Formula, Symmetry, System, Functional, Remark, Volume [Å³/atom], measured
PtCuSbS2, "Cmc21, orthorhombic", -, DFT-PBEsol, -, 18.7, -
hcp iridium, -, (11-20) in-plane biaxial strain of +3.6%, GFN1-xTB (tight binding), doubtful, 15.9, unstrained Ir (Fm-3m): volume = 14.15 Å³/atom (diffraction)
AgCuZnGeTe4, "I-4, tetragonal", (001) in-plane biaxial strain of -1.5%, DFT-PBEsol, -, 27.8, -
In2GaPSb2, "P3m1, trigonal", -, PBEsol+D3(BJ), -, 28.3, -
PbSi3CGe3, "Amm2, orthorhombic", (010) in-plane biaxial strain of +2.25%, DFT (r2SCAN), -, 19.8, -
Si, Ia-3, +1% biaxial strain in the (111) plane, DFT-PBEsol, -, 18.2, unstrained Si (Ia-3): volume = 18.26 Å³/atom (diffraction)
LaAlSeS, Pm, -, DFT (r2SCAN), -, 23.5, -
AuCuBr6, "R-3, rhombohedral", -, DFT-PBEsol, -, 26.0, -